First-principles data

At the PW91 level, IrMnO4 (Cmmm) (remark: not the ground state) shows a magnetic moment of 0.36 μB/atom.
As measured, EuO3Ti (I4/mcm) at ambient pressure has a saturation moment per atom of 1.386 μB (powder, in a saturating field, 1.3 K, saturation magnetisation above 1.4 T). At the GGA-PBEsol level, perovskite EuO3Ti (Pm-3m, no. 221) (P = 12 GPa) shows a magnetic moment of 1.36 μB/atom.
At the r²SCAN level, Mg2GeSnO6 (Cc) (+1% biaxial strain in the (100) plane) shows a hole mass (harmonic mean over directions) of 5.067 m_e, an energy relative to the unstrained cell of 0.950 meV/atom and a mean in-plane stress, positive in tension of 1.510 GPa.
According to MS2, CuZr3 (Pm-3m, no. 221) (-1.5% axial strain in the [111] direction) has a calculated band gap of 0.00 eV.